With AM05, we obtain for ZrNa2RbKTe4 (No. 3) a calculated band gap of 1.8 eV.

Calculations on GaBa2O3Cl (No. 129) (at the lattice parameters of Ba2InO3Cl) with sX-LDA yield a calculated band gap of 2.7 eV.

Calculations on Zn2CuBa (No. 160) with DFT (PBEsol) yield a calculated band gap of 0.0 eV.

With HSE06 hybrid DFT, we obtain for HgBaSe2 (No. 38) (uniaxially strained by +2% along [100]) a calculated band gap of 1.8 eV. In the lab, unstrained HgBaSe2 (Pmc21) shows a band gap of 1.56 eV (optical diffuse reflectance spectroscopy).

Calculations on NO2 (P-1) with optB86b-vdW yield a calculated band gap of 2.4 eV.

With DFT (PBEsol), we obtain for Ga2Al2As3Sb (Cmm2) (+3% uniaxial strain along [010]) a calculated band gap of 0.2 eV.

With vdW-DF-cx, we obtain for rocksalt cadmium oxide (at the lattice parameters of CaO) a calculated band gap of 0.0 eV. When CdO (Fm-3m) is measured, the optical gap is 2.29 eV (polycrystal, direct, Burstein-shifted, electron concentration 0.9 to 1.6e20 cm-3, photocurrent quantum yield spectra).

With HSEsol+SOC, we obtain for Ge3Pb11 (No. 160) a calculated band gap of 0.0 eV.

With DD-r2SCANH, we obtain for ordered Mg0.4Zn0.6S0.4Te0.6 (No. 44) a calculated band gap of 2.4 eV.

Calculations on SnHgLi2SeTe3 (No. 8) (+2.4% uniaxial deformation along [010], cell otherwise fixed) with evGW@r2SCAN yield a calculated band gap of 1.5 eV.

With evGW0@PBEsol, we obtain for ordered Sc0.5In0.25Al0.25N (No. 10) (+3.6% uniaxial deformation along [100], cell otherwise fixed) a calculated band gap of 2.7 eV.

Calculations on rocksalt aluminum nitride with HSE12 yield a calculated band gap of 6.5 eV. In the lab, AlN (phase not stated) shows a band gap of 6.2 eV (298 K, second group's measurement, ±0.1 eV, optical absorption).